First-principles data

DFT-r2SCAN gives TiMoS<sub>4</sub> [P-6m2, #187] a density of states within about 0.4 eV of the Fermi level of 0.168 states/eV per atom.
DFT-r2SCAN gives the monoclinic TcO<sub>2</sub> (010) surface (4.8 Å thick) (remark: doubtful: it includes the strain energy of another functional's geometry) a surface energy of 1.78 J/m².
DFT (LDA) gives a 2D sheet of CrBr<sub>2</sub> [C2/m, #12] (layer number N = 1) (remark: not the ground state) a largest spin moment on one atom of 3.909 μB.
DFT (LDA) gives a V<sub>Se</sub><sup>×</sup> center in ordered Cd<sub>0.5</sub>Hg<sub>0.5</sub>Se<sub>0.5</sub>Te<sub>0.5</sub> [P3m1, #156] (relative to the pure elements, supercell of 36 atoms) (remark: doubtful: it includes the strain energy of another functional's geometry) a defect formation energy of 3.05 eV.
r²SCAN+rVV10 predicts that Hf2CS [R-3m] (remark: doubtful) has a density of states within about 0.4 eV of the Fermi level of 0.264 states/eV per atom.
MACE-MPA-0+D3(BJ) (machine-learned potential) predicts that monoclinic Ga<sub>2</sub>O<sub>3</sub> has a volume of 10.7 Å³ per atom. As measured, it has a volume of 10.44 Å³/atom (273 K, diffraction).
DFT-PBE predicts that the ordered Sn<sub>0.5</sub>Ge<sub>0.5</sub>N (010) surface [Ima2, #46] (11.7 Å thick) has a mean distance to the nearest neighbour of 1.941 Å, a distance between the film's outermost nuclei of 9.852 Å and a shortest distance between two atoms of 1.747 Å.
DFT-r2SCAN predicts that the α-NaFeO<sub>2</sub> (11-20) surface (4.6 Å thick) (remark: not the ground state; doubtful: it includes the strain energy of another functional's geometry) has a surface energy of 1.24 J/m².
HSE06@PBE predicts that an Al<sub>La</sub><sup>×</sup> center in rhombohedral LaAlO<sub>3</sub> [R-3c, #167] (40-atom host supercell) has a computed widest gap near the Fermi level of 6.481 eV and a computed gap between filled and empty levels of 6.481 eV. As measured, undoped LaAlO3 (perovskite, R-3c) has a band gap of 5.6 eV.
PET-OMAD-S (machine-learned potential) predicts that the (100) surface of Pb3Cd2Te5 [C2/m] (6.4 Å film) has a surface energy of 0.47 J/m².
PET-MAD-S 1.6 (machine-learned potential) gives ordered Al<sub>0.25</sub>Ga<sub>0.75</sub>P [P-43m, #215] a volume of 20.3 Å³ per atom.
DFT (LDA) gives a 2D sheet of ordered SnS<sub>1.5</sub>Se<sub>0.5</sub> [Pm, #6] (2L) an ionization potential of 6.52 eV.